Simulation summary

HSE run on AlSeCl in #62 finished: computed smallest direct gap = 4.74 eV
r2SCAN+U run on MnCs3O4 in #44 (remark: the magnetic order is undecided) finished: total magnetic moment per atom = 0.2 μB/atom
r2SCAN+U run on Mo5Li4O10 in #5 finished: theoretical density = 5.41 g/cm³, decomposition energy (negative if stable) = 50 meV atom⁻¹
r2SCAN+rVV10 run on aluminium antimonide (AlSb) in #216 finished: cell volume per atom = 29 Å³ per atom; vs experiment: volume = 28.86 Å³/atom (diffraction)
r²SCAN run on thorium tellurite (Th(TeO3)2) in #14 finished: cell volume per atom = 16 Å³ per atom
r2SCAN+rVV10 run on Y2SiIBr in #156 finished: total magnetic moment per atom = 0.0 μB/atom
r2SCAN+rVV10 run on VCrAsBr2 in #164 finished: total magnetic moment per atom = 0.0 μB/atom
r2SCAN+rVV10 run on ScCa3NaS5 in #8 finished: cell volume per atom = 22 Å³ per atom
r2SCAN+rVV10 run on CoPS in Pca21 finished: total magnetic moment per atom = 0.0 μB/atom
GGA-PBE run on TlCs3TeS in #2 finished: theoretical density = 4.45 g/cm³, decomposition energy (negative if stable) = -3 meV atom⁻¹, cohesive energy (E_coh) = 2.47 eV atom⁻¹
r²SCAN run on Mn4Cu3LaO12 in #1 finished: cell volume per atom = 11 Å³ per atom
vdW-DF3-opt2 run on ScCuS2 in #156 finished: enthalpy of formation = -1.4 eV atom⁻¹
r2SCAN+U run on Ni3O4 in #12 finished: theoretical density = 5.83 g/cm³, total DOS at the Fermi energy = 0.117 per eV per atom
r²SCAN run on PdScSi in #62 finished: rigidity modulus = 52 GPa, modulus of elasticity = 139 GPa
GGA-PBE run on ErHf2B6 in P6/mmm finished: enthalpy of formation = -0.9 eV atom⁻¹
GGA-PBE run on U2IrC2 in I4/mmm finished: cell volume per atom = 15 Å³ per atom; vs experiment: volume = 15.12 Å³/atom (diffraction)
r2SCAN+U run on Sn2MnO6 in #136 finished: cell volume per atom = 11 Å³ per atom
HSE run on SnAc2O2S3 in #62 finished: computed bandgap = 3.0 eV
GGA-PBE run on CaTbMg2 in Fm-3m (remark: 4f levels left out) finished: computed bandgap = 0.0 eV
r2SCAN+rVV10 run on SnCs2As2S6 in #164 finished: cell volume per atom = 28 Å³ per atom
r2SCAN+rVV10 run on CsCuZrSe3 in Cmcm finished: theoretical density = 5.51 g/cm³, decomposition energy (negative if stable) = -89 meV atom⁻¹, cohesive energy (E_coh) = 4.52 eV atom⁻¹
r2SCAN+U run on VLiO2 in #141 finished: computed smallest direct gap = 0.59 eV
PBEsol, from the elastic constants run on AcLaF6 in #11 finished: polycrystalline longitudinal sound velocity = 4.52 km/s, polycrystalline shear wave velocity v_s = 2.38 km/s, Θ_D (elastic) = 319 K
r2SCAN+rVV10 run on ReTeS in F-43m finished: total magnetic moment per atom = 0.0 μB/atom